Task: estimate the WC result for Cd₂ZnSeTe₂ (space group Imm2, no. 44) (+6.75% shear strain between [010] and [001]).
Answer: computed direct band gap 0.585 eV

Q: What does HSE06@PBE give for Na2PdC2 (space group P-3m1)?
A: The computed direct band gap is 1.829 eV.
Measurements on it find a smallest direct gap of 2.09 eV (powder, diffuse reflectance).

Q: What does WC give for Rb₃Cl₂I (space group P6̄m2, no. 187) (on the lattice of K3Cl2I)?
A: The computed direct band gap is 3.787 eV.

Q: What does GW (G₀W₀@LDA) give for wurtzite magnesium telluride (space group P6₃mc, no. 186) (started as wurtzite)?
A: The computed direct band gap is 3.581 eV.
Experiment gives it a band gap of 3.49 eV (β, wurtzite, direct).

Task: estimate the HSE06 result for HfSSe (space group P2/m, no. 10) (+2.25% biaxial strain in the (100) plane, other dimensions held).
Answer: computed direct band gap 1.543 eV

Task: estimate the PBE0@PBE result for Li2TaNbO6 (space group C2) (+3% uniaxial strain along [001]).
Answer: computed direct band gap 6.718 eV

Task: estimate the HSEsol result for ZnTiO₃ (zinc metatitanate) (space group R3̄, no. 148) (on the lattice of CdTiO3).
Answer: computed direct band gap 4.685 eV
When unstrained ZnTiO3 (R-3) is measured, the band gap is 3.06 eV.

Task: estimate the PBE result for cubic perovskite lanthanum aluminate (-1.6% uniaxial strain along [111]).
Answer: computed direct band gap 3.525 eV
In the lab, unstrained LaAlO3 (perovskite, R-3c) shows a band gap of 5.6 eV.